Formula, Symmetry, Case, Functional, Remark, Result, experiment
Cd5MgS6, #8, -, PBE+D3, -, hole conductivity effective mass (directional harmonic mean) 0.365 m_0, -
O6PbSrZr2, #225, -, PBEsol, doubtful, hole conductivity effective mass (directional harmonic mean) 1.476 m_0, -
CaCdF4, #123, under biaxial strain of +1.6% in the (100) plane, PBE, -, hole conductivity effective mass (directional harmonic mean) 2.044 m_0; E_strain 2.321 meV/atom; average in-plane stress (tensile positive) 1.888 GPa, -
ScGaN2, P3m1, on the lattice of InGaN2, PBEsol+SOC, doubtful, hole conductivity effective mass (directional harmonic mean) 0.873 m_0, -
BaPb7Zn4S12, Pm, -, PBE, -, hole conductivity effective mass (directional harmonic mean) 0.375 m_0, -
KO8SbV2, #148, -, PBE, doubtful, hole conductivity effective mass (directional harmonic mean) 5.545 m_0, -
Mo4SSe7, #6, "under uniaxial strain of +2% in the [100] direction, other dimensions fixed", rVV10, -, hole conductivity effective mass (directional harmonic mean) 0.915 m_0; E_strain 4.148 meV/atom; σ_uniaxial (tensile > 0) 3.098 GPa, -
monoclinic indium monoselenide, #12, under biaxial strain of +1.2% in the (001) plane, PBE+D3(BJ), -, hole conductivity effective mass (directional harmonic mean) 0.217 m_0; E_strain 1.557 meV/atom; average in-plane stress (tensile positive) 0.802 GPa, "unstrained InSe (3-layer polytype, R3m): hole mass = 0.73 m_e (in the basal plane, photoluminescence of acceptor levels)"